{"compound": "Ag4CdGe2S7", "space_group": "Cc", "method": "r2SCANh", "formation energy per atom [eV atom⁻¹]": -0.41}
{"compound": "Cr2F5 (chromium(II,III) fluoride)", "space_group": "C2/c", "method": "r2SCAN+U", "formation energy per atom [eV atom⁻¹]": -2.89}
{"compound": "MnSb7As24Te48", "space_group": "Cm", "method": "r2SCAN+rVV10", "formation energy per atom [eV atom⁻¹]": -0.02}
{"compound": "AgZn15O12S4", "space_group": "Cm", "method": "DFT-r2SCAN", "formation energy per atom [eV atom⁻¹]": -1.30}
{"compound": "Pd16N", "space_group": "Im-3m", "method": "DFT-r2SCAN", "formation energy per atom [eV atom⁻¹]": 0.08}
{"compound": "Pd2Cu5Al", "space_group": "Pbam", "method": "DFT-r2SCAN", "formation energy per atom [eV atom⁻¹]": -0.28}
{"compound": "Bi8CoV7O32", "space_group": "P1", "method": "DFT-r2SCAN", "formation energy per atom [eV atom⁻¹]": -1.96}
{"compound": "MgGeP2 (magnesium germanium phosphide)", "space_group": "I-42d", "method": "r2SCAN+rVV10", "formation energy per atom [eV atom⁻¹]": -0.39}
{"compound": "Cd5SeS4", "space_group": "Cmc21", "method": "r2SCAN+rVV10", "formation energy per atom [eV atom⁻¹]": -0.77}
{"compound": "Mg4TiN4", "space_group": "P-1", "method": "DFT-r2SCAN", "formation energy per atom [eV atom⁻¹]": -1.17}
{"compound": "ZnAlSbTe", "space_group": "Pmm2", "method": "r2SCAN+rVV10", "formation energy per atom [eV atom⁻¹]": -0.34}
{"compound": "MnSbS3", "space_group": "C2/m", "method": "r2SCAN+rVV10", "formation energy per atom [eV atom⁻¹]": -0.42}
{"compound": "BaCaTe2", "space_group": "R-3m", "method": "r2SCAN+rVV10", "formation energy per atom [eV atom⁻¹]": -2.00}
{"compound": "La4ReSi5O18", "space_group": "P1", "method": "DFT-r2SCAN", "formation energy per atom [eV atom⁻¹]": -3.10}
{"compound": "La3IrPt", "space_group": "C2/m", "method": "DFT-r2SCAN", "formation energy per atom [eV atom⁻¹]": -0.89}
{"compound": "Sr3Au8Sn3", "space_group": "Pnnm", "method": "DFT-r2SCAN", "formation energy per atom [eV atom⁻¹]": -0.60}
{"compound": "ZrTa3N6", "space_group": "P21/m", "method": "DFT-r2SCAN", "formation energy per atom [eV atom⁻¹]": -1.38}
{"compound": "La2Sb", "space_group": "I4/mmm", "method": "r2SCAN+rVV10", "formation energy per atom [eV atom⁻¹]": -1.09, "experiment": "formation enthalpy -293.8 kJ/mol (300 K, direct-reaction isoperibol calorimetry)"}
{"compound": "Ag3Ni3TeO8", "space_group": "C2/m", "method": "DFT-r2SCAN", "formation energy per atom [eV atom⁻¹]": -0.86}
{"compound": "KCuZrSe3", "space_group": "Cmcm", "method": "DFT-r2SCAN", "formation energy per atom [eV atom⁻¹]": -1.33}
{"compound": "HgAl2Se2", "space_group": "R-3m", "method": "rev-vdW-DF2", "formation energy per atom [eV atom⁻¹]": -0.56}
{"compound": "CsHoZnSe3", "space_group": "Cmcm", "method": "DFT-HSE06", "formation energy per atom [eV atom⁻¹]": -1.61}
{"compound": "fcc La", "space_group": "Fm-3m", "system": "no spin", "method": "r2SCAN+rVV10", "formation energy per atom [eV atom⁻¹]": 0.01}
{"compound": "Cu20NbO12(AsO4)7", "space_group": "P1", "method": "r2SCAN+U", "formation energy per atom [eV atom⁻¹]": -1.15}
{"compound": "zircon-type scandium vanadate", "method": "r2SCAN+rVV10", "formation energy per atom [eV atom⁻¹]": -3.20}
{"compound": "double perovskite tricalcium tungstate", "method": "DFT-r2SCAN", "formation energy per atom [eV atom⁻¹]": -3.06, "experiment": "formation enthalpy -2930.5 kJ/mol (298 K)"}
{"compound": "rhombohedral arsenic telluride", "method": "optB86b-vdW", "formation energy per atom [eV atom⁻¹]": -0.01, "experiment": "As2Te3 (C2/m): formation enthalpy -9 kcal/mol (298 K)"}
{"compound": "Gd11BiAl20O48", "space_group": "F222", "method": "DFT-r2SCAN", "formation energy per atom [eV atom⁻¹]": -3.44}
{"compound": "Y4Sb3", "space_group": "I-43d", "system": "without spin polarization", "method": "DFT-r2SCAN", "formation energy per atom [eV atom⁻¹]": -1.18}
{"compound": "Sr2Cd3", "space_group": "Cmcm", "method": "DFT-r2SCAN", "formation energy per atom [eV atom⁻¹]": -0.34}
{"compound": "D022 tantalum trialuminide", "space_group": "I4/mmm", "method": "DFT-r2SCAN", "formation energy per atom [eV atom⁻¹]": -0.37, "experiment": "formation enthalpy -95.3 kJ/mol (298 K, Knudsen effusion mass spectrometry)"}
{"compound": "Zn2SiSe4", "space_group": "I-42m", "method": "DFT-HSE06", "formation energy per atom [eV atom⁻¹]": -0.71}